Computed values

crystal & space group & system & expt. & functional & remark & volume [Å³ per atom] \\
\hline
TiNb2Si2 & P4/mbm & - & - & MS1 & - & 15.5 \\
cassiterite (SnO2) & - & - & volume = 11.92 Å³/atom (diffraction) & r2SCAN0 & - & 11.8 \\
InGa4AlSb6 & P3m1 & uniaxially strained by -4.5% along [11-20] & - & r²SCAN & - & 29.3 \\
Mg2SiO4 & I-42d & - & Mg2SiO4 (Pnma): volume = 10.37 Å³/atom (diffraction) & PET-OMAD-S (machine-learned potential) & - & 11.1 \\
LiSnSb & P3m1 & - & - & vdW-DF-C09 & doubtful: it relaxed to a cell whose proportions differ from the given one's by over 8% & 26.5 \\
2H-ScCuO2 & P63/mmc & at a pressure of 7.5 GPa & ScCuO2 (P63/mmc) at ambient pressure: volume = 12.74 Å³/atom (290 K, diffraction) & PET-OMat-S+D3(BJ) (machine-learned potential) & - & 12.1 \\
InScB2P4 & I-42m & - & - & PBEsol & - & 16.5 \\
hexagonal CdSe & - & uniaxially strained by +2% along [1-100] & unstrained CdSe (P63mc): volume = 28.05 Å³/atom (diffraction) & bond-order (force field) & - & 27.8 \\
AlB5N6 & P3m1 & at a pressure of 10 GPa & - & TPSS & - & 6.5 \\
SrO & P63/mmc & initial symmetry P63/mmc & SrO (Fm-3m): volume = 17.18 Å³/atom (diffraction) & r2SCAN0 & - & 20.1 \\
AlPSe3 & C2/m & - & - & r2SCAN+D3(BJ) & - & 25.6 \\
W2SeS2Te & Cm & +1% uniaxial strain along [001] & - & r2SCAN+rVV10 & - & 20.8 \\
BaLaNi2Sb2 & P-3m1 & - & - & HSE06 & - & 25.8 \\
BaPtInSn2 & Imm2 & -1.6% biaxial strain in the (001) plane & - & r²SCAN & - & 26.7 \\
alpha-Zn2V2O7 & - & uniaxially strained by -1% along [001] & unstrained Zn2V2O7 (C2/m): volume = 12.71 Å³/atom (diffraction) & PBEsol & - & 13.2 \\
SrSnTeO6 & P312 & - & - & HSE06 & - & 14.6 \\